Simulation summary

## Mn1 Zn1 in #221
PBE results
magnetic moment: 1.4 μB per atom

## Mn1 Mo1 P2 in #164, with the lattice vectors of CrMnP2
revPBE results
magnetic moment: 0.3 μB per atom

## F1 Fe4 O5 Rb1 in #12
r2SCAN results
magnetic moment: 0.0 μB per atom

## Mg1 O12 V7 in #1
PBE+U results
magnetic moment: 0.1 μB per atom

## Co1 Mg1 O2 in #166
r2SCAN results
magnetic moment: 0.8 μB per atom

## ordered MnSe0.25Te0.75 in #99, under biaxial strain of -1% in the (001) plane
rev-vdW-DF2 results
magnetic moment: 0.0 μB per atom

## Mo1 Se3 Y1 in #156, under biaxial strain of +3.6% in the (0001) plane
HSE06 results
magnetic moment: 0.4 μB per atom

## Mn3 N1 Sn1 in #166, P = 8 GPa
PBE results
magnetic moment: 0.0 μB per atom
measured: Mn3 N1 Sn1 (perovskite, Pm-3m) at ambient pressure: saturation moment per atom = 0.396 μB (ferromagnetic, per Mn atom)

## Co10 La1 Nd1 in #47, under biaxial strain of -1% in the (100) plane
PBE results
magnetic moment: 1.4 μB per atom

## Al1 Mo4 S8 in #216, under biaxial strain of +1.5% in the (001) plane
PBEsol results
magnetic moment: 0.0 μB per atom

## Ni in Fm-3m
SCAN results
magnetic moment: 0.7 μB per atom
measured: saturation moment per atom = 0.606 μB (fcc, 0 K)

## dicobalt silicate (Co2SiO4) in #227, under biaxial strain of +1.6% in the (110) plane
PBEsol results
magnetic moment: 0.9 μB per atom

## ReTiMo2Te8 in Pmm2
r2SCAN results
magnetic moment: 0.1 μB per atom

## Cr2HfZrN4 in Cmmm, -3% biaxial strain in the (001) plane
PBE results
magnetic moment: 0.7 μB per atom

## Co3Sn2S2 in R-3m, spins ferromagnetic
rSCAN results
magnetic moment: 0.4 μB per atom
measured: Co3Sn2S2 (R-3m): saturation moment per atom = 0.1412 μB (single crystal, 50 K, saturation magnetisation from M-H loop)

## awaruite (Ni3Fe)
LAK results
magnetic moment: 1.4 μB per atom
measured: saturation moment per atom = 1.2 μB (Cu3Au type, ordered, approximate)

## MnFePd2 in Pmmm, on the lattice of MnFeNi2
PW91 results
magnetic moment: 1.8 μB per atom

## Cd1 Cu1 O2 in #156, +2.4% strain along the [0001] axis, no transverse cell relaxation
RPBE+D3 results
magnetic moment: 0.2 μB per atom

## RuNbO4 in Cmmm, +2.25% shear strain between [100] and [010]
PBEsol results
magnetic moment: 0.2 μB per atom

## Co1 Fe1 Ni3 Pt3 in #115
PBEsol results
magnetic moment: 1.0 μB per atom

## Li4CuMnO4 in P2/m
HSE03 results
magnetic moment: 0.4 μB per atom

## B6 Fe12 Sc1 in #166
PBE results
magnetic moment: 1.0 μB per atom

## Co1 Ru1 in #65
LDA results
magnetic moment: 0.9 μB per atom

## Ir3MnN in Pm-3m, on the lattice of Ir3CdN
PBE results
magnetic moment: 1.0 μB per atom

## FeCo2Pt in P-6m2, on the lattice of FeCo2Ni
LAK results
magnetic moment: 1.6 μB per atom

## Co1 Cu1 Nb1 in #74
PBEsol results
magnetic moment: 0.1 μB per atom

## Ga2MnSi in Fm-3m
PBEsol results
remark: not the ground state
magnetic moment: 0.8 μB per atom

## C1 Mn3 Sn1 in #221, under biaxial strain of +2.4% in the (111) plane
WC results
magnetic moment: 0.6 μB per atom
measured: unstrained C1 Mn3 Sn1 (perovskite, Pm-3m): saturation moment per atom = 0.42 μB (ferromagnetic, per Mn atom)

## Co2 Fe1 Ni1 in #123, with the lattice vectors of FePt2Ni
PBE results
magnetic moment: 1.8 μB per atom

## Co3 Ge2 Si1 Ti3 in #174, under biaxial strain of +1.5% in the (10-10) plane
PBE results
magnetic moment: 0.0 μB per atom

## Ag1 Fe1 Ge1 O4 in #180
PBE+U results
magnetic moment: 0.2 μB per atom

## Lu1 Na1 O4 V1 in #107
r2SCAN results
magnetic moment: 0.1 μB per atom